{"formula": "monoclinic ordered SnS1.75Se0.25", "sg": "Cm, #8", "case": "ultrathin sheet, 1 layer thick", "xc": "r2SCAN+rVV10", "remark": "doubtful", "electron affinity [eV]": 5.28}
{"formula": "Rh2S3 (rhodium sulfide)", "case": "thin film exposing the (0001) face, approx. thickness 8 Å, Ir instead of the outermost Rh", "xc": "HSE06@PBE", "computed smallest direct gap [eV]": 0.762}
{"formula": "monoclinic S3 Se2 Te3 W4", "sg": "Pm, #6", "case": "Sb_{W} center (next to 4 S, 2 Te and 2 W), 12.5% Sb doping", "xc": "r2SCAN+rVV10", "lattice constant a [Å]": 6.109, "lattice constant b [Å]": 3.417, "lattice constant c [Å]": 13.64, "mean distance from the doped site to its 8 nearest neighbours [Å]": 2.857, "change in volume per atom [%]": 2.765}
{"formula": "rock-salt SrTe", "sg": "Fm-3m", "case": "(110) surface, 11.9 Å film", "xc": "WC", "ionization potential [eV]": 3.70}
{"formula": "A-type Lu2O3(0001) surface", "case": "d_slab = 11.5 Å", "xc": "revPBE+D3", "remark": "doubtful: it includes the strain energy of another functional's geometry", "surface energy [J/m2]": 1.07}
{"formula": "TiAl", "sg": "P-6m2", "case": "(11-20) surface, 5.8 Å film", "xc": "PBE", "surface energy [J/m2]": 1.46}
{"formula": "SrTiO3", "sg": "Amm2", "case": "neutral Ti vacancy, 30-atom cell", "xc": "PBE", "net spin moment of the cell [μB]": 4, "largest spin moment on one atom [μB]": 0.512}
{"formula": "Th2S3-type Ti2O3", "xc": "PBE", "remark": "doubtful: the gap is so narrow that the bands may be crossed or inverted", "computed smallest direct gap [eV]": 0.204}
{"formula": "trigonal Al2 N1 P1(11-20) surface", "sg": "P3m1, #156", "case": "d_slab = 8.6 Å", "xc": "PBEsol", "surface energy [J/m2]": 0.41}
{"formula": "MgZn2Si3N6", "sg": "P31m", "xc": "WC", "volume [Å³/atom]": 10.6}
{"formula": "rock-salt RbH(110) surface", "case": "d_slab = 6.3 Å", "xc": "HSE06@PBE", "computed band gap [eV]": 2.88, "experiment": "bulk RbH (Fm-3m): optical gap = 4.91 eV (at an unstated temperature, by optical transmission)"}
{"formula": "tetragonal Ba2ZrPbO6 (barium zirconium lead oxide)", "sg": "P4/mmm, #123", "xc": "LDA", "density [g/cm³]": 7.499, "mean distance to the nearest neighbour [Å]": 2.253, "mean distance from Zr to its 6 nearest neighbours [Å]": 2.073, "mean distance from Pb to its 6 nearest neighbours [Å]": 2.127}
{"formula": "In3GaSe3S", "sg": "P3m1", "case": "neutral S-on-Se antisite (site 1 of 3), 32-atom cell", "xc": "PBE+D3(BJ)", "mean outward shift of the defect site's first shell of neighbours [Å]": -0.030, "largest shift of a host atom [Å]": 0.031}
{"formula": "In5AlN4AsP", "sg": "Cm", "xc": "LDA", "volume [Å³/atom]": 17.3}
{"formula": "monoclinic ordered Mg0.8Zn0.2S(100) surface", "sg": "C2/m, #12", "case": "d_slab = 5.3 Å", "xc": "PBE", "mean distance to the nearest neighbour [Å]": 2.299, "distance between the film's outermost nuclei [Å]": 4.165, "shortest distance between two atoms [Å]": 2.164}
{"formula": "triclinic intermetallic ZnInAl3", "sg": "P-1, #2", "xc": "PBEsol", "density [g/cm³]": 4.817, "mean distance to the nearest neighbour [Å]": 2.741, "lattice constant a [Å]": 5.228, "lattice constant b [Å]": 5.597, "lattice constant c [Å]": 6.538, "mean distance from Zn to its 12 nearest neighbours [Å]": 2.997}
{"formula": "rutile TiO2", "sg": "P42/mnm, #136", "xc": "PBE", "computed band gap [eV]": 1.79, "experiment": "band gap = 3.03 eV (rutile, direct forbidden)"}
{"formula": "ScY2AlO6", "sg": "P-6m2", "case": "(11-20) surface, 7.1 Å film", "xc": "r²SCAN", "electron affinity [eV]": 1.60}
{"formula": "trigonal ordered Ge0.5Si4.5C", "sg": "P3m1, #156", "xc": "PET-OMAD-S (machine-learned potential)", "elastic constant C44 [GPa]": 42.77}
{"formula": "beta-Si3N4", "case": "V_{N}^{×} center (site 2 of 2), 28 atoms per supercell", "xc": "PBEsol", "mean outward shift of the defect site's first shell of neighbours [Å]": -0.093, "largest shift of a host atom [Å]": 0.095}
{"formula": "CdP2", "sg": "Pna21", "case": "neutral Cd vacancy, 24-atom cell", "xc": "PBE", "remark": "doubtful: the moment doesn't fit the electron count, so bands are partly filled on this k-mesh", "net spin moment of the cell [μB]": 1.251, "largest spin moment on one atom [μB]": 0.103}
{"formula": "tetragonal YBa2Cu3O6(101) surface", "case": "d_slab = 3.7 Å", "xc": "PBE", "density of states within about 0.2 eV of the Fermi level [states/eV per atom]": 1.031}
{"formula": "hexagonal WSi2(0001) surface", "case": "d_slab = 8.9 Å", "xc": "r²SCAN", "work function [eV]": 4.21, "experiment": "WSi2 (I4/mmm): work function = 4.62 eV"}
{"formula": "Ga2Al3P4As", "sg": "Cm", "xc": "r²SCAN", "remark": "doubtful: it includes the strain energy of another functional's geometry", "formation energy [eV/atom]": -0.63}
{"formula": "PbSnSe2Te", "sg": "R3m", "xc": "r2SCAN+rVV10", "density of states within about 0.2 eV of the Fermi level [states/eV per atom]": 0.268}
{"formula": "2H-ZnSe(10-10) surface", "case": "d_slab = 14.0 Å", "xc": "PBEsol", "ionization potential [eV]": 5.71, "experiment": "ZnSe (F-43m): ionisation energy = 6.82 eV (vacuum-cleaved surface)"}
{"formula": "cubic ordered Al0.25Ga0.75N", "sg": "P-43m, #215", "xc": "r²SCAN", "mean electronic relative permittivity": 5.118}
{"formula": "monoclinic intermetallic AgAl6", "sg": "C2/m, #12", "case": "Cu_{Ag} center, 1 out of 4", "xc": "PBEsol", "lattice constant a [Å]": 9.153, "lattice constant b [Å]": 4.026, "lattice constant c [Å]": 6.204, "mean distance from the doped site to its 12 nearest neighbours [Å]": 2.798, "change in volume per atom [%]": -1.427}
{"formula": "orthorhombic Ta3VO10 (tantalum vanadium oxide)", "sg": "Amm2, #38", "case": "v_{Ta}^{×} center (site 3 of 3), 28-site supercell, all Δμ = 0 relative to the elemental phases", "xc": "PBE", "formation energy [eV]": 17.30}
{"formula": "rhombohedral C1 Ge1 Si2", "sg": "R3m, #160", "case": "B_{C} center, 1 out of 7", "xc": "GFN1-xTB (tight binding)", "density of states within about 0.4 eV of the Fermi level [states/eV per atom]": 0.142}
{"formula": "W", "sg": "Im-3m", "case": "(111) surface, 7.3 Å film", "xc": "r2SCAN+rVV10", "remark": "doubtful: it includes the strain energy of another functional's geometry", "surface energy [J/m2]": 4.35, "experiment": "W (bcc, Im-3m): mean surface energy = 2.8 J/m²"}
{"formula": "hexagonal Bi1 Mn2 Sb1", "sg": "P-6m2, #187", "case": "Pb_{Bi} center, 25% Pb doping", "xc": "PBE", "density of states within about 0.4 eV of the Fermi level [states/eV per atom]": 0.563, "spin polarisation near the Fermi level [%]": -6.71, "net spin moment of the cell [μB]": 26.83, "largest spin moment on one atom [μB]": 3.446}